Calculated properties

We ran GGA-PBEsol on Mn3Sn (P63/mmc) and found that its highest spin moment of any atom is 1.657 Bohr magnetons. Experimentally, it has an ordered moment of 3 μB (for Mn, by neutron diffraction).

When a two-dimensional (2D) nanosheet of MoWS4 (molybdenum tungsten sulfide) (#8) (3L) is calculated with LDA, the theoretical band gap E_g is 0.93 eV. Measurements on MoWS4 (alloy, P63/mmc) find an optical gap of 1.87 eV (1 layer, reflectance contrast at room temperature).